When a RbS2Sb(0 0 1) slab in P-1, no. 2 (11.5 Å thick layer) is calculated with vdW-DF-cx, the EA is 2.51 eV. When a FrScSe2(11-20) slab in P63/mmc, no. 194 (8.0 Å thick layer) is calculated with N12-SX, the EA is 1.54 eV. When a 2D sheet of SbScSe2Te in Cm, no. 8 (layer count 2) is calculated with r2SCAN+D3(BJ) (remark: doubtful), the EA is 4.50 eV. When an ordered GaAs0.8Sb0.2(1 0 0) slab in I-4m2, no. 119 (4.1 Å thick layer) is calculated with r2SCAN meta-GGA, the EA is 3.75 eV. We ran rVV10 on a 2D sheet of ordered GeS0.25Se0.75 in P21/m, no. 11 (number of layers: 1) and found that its EA is 3.49 eV. We ran r2SCAN meta-GGA on a 2D sheet of PS3Sn in R-3, no. 148 (layer count 2) and found that its EA is 4.08 eV. When bismuth on the platinum site (Bi_Pt) in a sheet of HfPtS6Sn (site fraction 1/4) is calculated with HSE06 hybrid DFT, the EA is 6.53 eV. We ran rVV10 on a sheet of Sn2ZnO3 in Pmn21 (1 layer) and found that its EA is 3.31 eV. We ran HSE06 hybrid DFT on the (100) surface of GdZnAsO in P4/nmm (3.9 Å film) and found that its EA is 3.02 eV. We ran HSE06 hybrid DFT on an ordered GaP0.5Sb0.5(0 1 0) slab in Cm, no. 8 (10.2 Å thick layer) and found that its EA is 3.96 eV. When an AgS2Y(1 0 0) slab in P2/m, no. 10 (6.5 Å thick layer) is calculated with DFT (PBEsol), the EA is 3.21 eV. When the (001) surface of CoPTe in P213 (5.8 Å film) is calculated with r2SCAN meta-GGA, the EA is 4.57 eV. When a (100) film of K2CdGeSe4 (about 8 Å thick (on the ordered crystal's own axes)) is calculated with r2SCAN meta-GGA, the EA is 3.73 eV. When a sheet of Ga6Te3SeS2 in Cm (1 layer) is calculated with r2SCAN+rVV10+SOC (remark: doubtful), the EA is 3.49 eV. When the (010) surface of CaBi2O4 in Fdd2 (11.9 Å film) is calculated with DFT (PBEsol), the EA is 1.99 eV. We ran r2SCAN+rVV10 on the (010) surface of CaH2PbO2Br2 in Cm (9.7 Å film) and found that its EA is 2.54 eV. When an O4PdSr2(0 1 0) slab in Pbam, no. 55 (4.9 Å thick layer) is calculated with r2SCAN+D3(BJ)-ATM, the EA is 2.82 eV. We ran MS-PBEl on a GaI5Rb4(1 1 0) slab in I4, no. 79 (15.9 Å thick layer) and found that its EA is 1.09 eV. When ZrSe2 (P-3m1) is measured, the electron affinity is 5.02 eV ((001) face, photoemission threshold minus known band gap). When a 2D sheet of zirconium diselenide (ZrSe2) in P-6m2, no. 187 (number of layers: 1) is calculated with HSE03, the EA is 5.49 eV. We ran HISS+SOC on a (110) thin film of ordered AlP0.5As0.5 (ca. 8 Å thick, outermost arsenic exchanged for nitrogen) and found that its EA is 3.53 eV. We ran HISS on an In3S6Sc(0 1 0) slab in P21/m, no. 11 (5.7 Å thick layer) and found that its EA is 4.85 eV. We ran DFT-LDA on a BGaP2(11-20) slab in P3m1, no. 156 (3.5 Å thick layer) and found that its EA is 4.36 eV. We ran EV93 on the (100) surface of Tl2ZnF4 in I4/mmm (6.2 Å film) and found that its EA is 2.54 eV. When a 2D sheet of Hf2S6Sn in P-31m, no. 162 (layer count 3) is calculated with rVV10, the EA is 6.12 eV.